Calculated properties

compound  space group  system  functional  remark  result  measured
Si7Sn  R3  under biaxial strain of -4.5% in the (11-20) plane, other dimensions fixed  GFN1-xTB (tight binding)  -  calculated band gap 0.00 eV  -
PtSe4W  Pmn21  -  PET-OMat-S (machine-learned potential)  doubtful: it includes the strain energy of another functional's geometry  formation energy -0.23 eV/atom  -
In2Al3P3As2  R3m  +0.8% biaxial strain in the (0001) plane  PBEsol  -  strain normal to the (0001) plane -0.453 %  -
diindium pentatelluride  I4/m  -  PET-OMat-S (machine-learned potential)  -  bulk modulus 15 GPa  -
ε-FeSi  P213  +1.6% biaxial strain in the (001) plane  LDA  -  volume 10.7 Å³/atom  -
BiSbSe3  Cm  -  HSE06  doubtful: the step to a band edge, which was taken from another method's bands, may not hold here  calculated band gap 0.63 eV  -
AlAs6Ga5  Cm  +0.5% biaxial strain parallel to (001)  GFN1-xTB (tight binding)  -  energy relative to the unstrained cell 0.345 meV/atom; mean in-plane stress, positive in tension 0.466 GPa  -
wurtzite zinc telluride  -  -  PBE+D3  -  volume 28.3 Å³/atom  volume = 27.59 Å³/atom (diffraction)
AsIn5P4  Imm2  -3% uniaxial deformation along [010]  PBE  -  volume 26.7 Å³/atom  -
Ag5CuSn2  Pm  -  MACE-MPA-0 (machine-learned potential)  -  bulk modulus 69 GPa  -
Fe4Ni  Fmmm  -  LDA  -  density of states within about 0.2 eV of the Fermi level 1.097 states/eV per atom; spin polarisation near the Fermi level 11.28 %; largest spin moment on one atom 2.279 μB  -
Al3Ir  C2/m  -  PBEsol  -  formation energy -0.47 eV/atom  -
Al4Ni  R-3m  -  MACE-MPA-0 (machine-learned potential)  -  volume 14.9 Å³/atom  -
MgO6Zn5  Cm  -  LDA  -  formation energy -1.83 eV/atom  -
HgPbSe2  -  two-dimensional (2D) nanosheet, ε_biax = -0.75% in plane  r²SCAN  doubtful  ionization energy 5.97 eV  -
PbS5Sn4  I4/mmm  -1.5% biaxial strain parallel to (001)  PBEsol  -  strain normal to the (001) plane 0.307 %  -